First-principles data

Within HISS, MnHg3Se4 (P-42m) is found to have a net magnetic moment of 0.00 μB/atom.

B2 CoFe (Pm-3m) was studied in SCAN, where its net magnetic moment equals 2.40 μB/atom. In the lab, it shows a net moment of 2.42 μB/atom (at room temperature, by vibrating sample magnetometry, on an annealed powder).

Within AM05, MnB2 (P63/mmc, No. 194) (at the lattice parameters of WB2) is found to have a net magnetic moment of 0.66 μB/atom. Measurements on unstrained MnB2 (P6/mmm) find a saturation moment per atom of 0.19 μB (per Mn atom, corrected for Mn3B4 impurity).

Within HSE03, CaNi4S6O2 (R-3m) is found to have a net magnetic moment of 0.15 μB/atom.

MgRuCoSi (F-43m, No. 216) (at the lattice parameters of MgRuRhSi) was studied in r2SCAN, where its net magnetic moment equals 0.00 μB/atom.

TbRu2B2 (I4/mmm) (-1.5% uniaxial strain along [110]) was studied in HSE06, where its net magnetic moment equals 1.23 μB/atom.

LaMnAsO6 (P312, No. 149) (at the lattice parameters of LaMnSbO6) was studied in r2SCAN, where its net magnetic moment equals 0.33 μB/atom.

Within HISS, full-Heusler MnCo2Ge (under 2.5 GPa pressure) is found to have a net magnetic moment of 1.95 μB/atom. As measured, MnCo2Ge (Fm-3m) at ambient pressure has a saturation moment per atom of 1.27 μB (magnetisation measurement).

Within revTPSS, VRuO4 (Cmmm, No. 65) (at the lattice parameters of TaRuO4) is found to have a net magnetic moment of 0.26 μB/atom.

Mn2OsSi (Pmmm, No. 47) was studied in OFR2 (remark: doubtful), where its net magnetic moment equals 0.50 μB/atom.

Within HSE06, K3Co2BiO6 (C2/m, No. 12) (remark: not the ground state) is found to have a net magnetic moment of 0.50 μB/atom.

CrPt4 (I4/m, No. 87) was studied in AM05 (remark: not the ground state), where its net magnetic moment equals 0.45 μB/atom.

GdSnS (P4/nmm, No. 129) was studied in MS-PBEl, where its net magnetic moment equals 2.37 μB/atom.

VMnSe2 (P-4m2, No. 115) was studied in rVV10+SOC, where its net magnetic moment equals 0.00 μB/atom.

BaSrRhNiO6 (F-43m, No. 216) was studied in AM05 (remark: doubtful: the run may have ended in a false, metastable or unconverged electronic or spin state), where its net magnetic moment equals 0.00 μB/atom.

Within B1WC, Mg3Mn3Se4Te2 (P3m1, No. 156) (+3% equibiaxial strain in (0001)) (remark: not the ground state) is found to have a net magnetic moment of 1.25 μB/atom.